Computed values

Formula & Symmetry & Case & Theory & Atomic volume [Å³ per atom] & experiment \\
\hline
V$_{3}$Zn$_{6}$Al$_{2}$Ga & No. 12 & (001) biaxial strain, ε = -1.5% & DFT (r2SCAN) & 13 & - \\
Sr$_{4}$Sb$_{2}$O & No. 107 & +2% strain applied along the [001] axis & DFT-PBEsol & 30 & - \\
AlB$_{4}$N$_{5}$ & No. 119 & +1% strain applied along the [110] axis & GFN1-xTB (tight binding) & 7 & - \\
NbAu$_{5}$ & No. 65 & - & optB88-vdW & 18 & - \\
In5NSb4 & I-4 & - & SevenNet-0 (machine-learned potential) & 32 & - \\
Ge3Si2C & I-4m2 & at 5 GPa & BEEF-vdW & 18 & - \\
K$_{4}$Na$_{2}$PSb & No. 187 & - & DFT-PBEsol & 33 & - \\
AlSc$_{3}$O$_{6}$ & No. 146 & - & DFT (r2SCAN) & 11 & - \\
Ag$_{2}$MnGeS$_{4}$ & No. 82 & - & PET-OMat-S (machine-learned potential) & 22 & - \\
Au$_{2}$AgAl & No. 166 & - & MACE-MPA-0 (machine-learned potential) & 18 & - \\
C40 tantalum digermanide & - & 5 GPa & r2SCAN+SOC & 16 & TaGe2 (P6222) at ambient pressure: volume 15.79 Å³/atom (diffraction) \\
MgCu2O4 & I41/a & - & DFT (r2SCAN) & 10 & - \\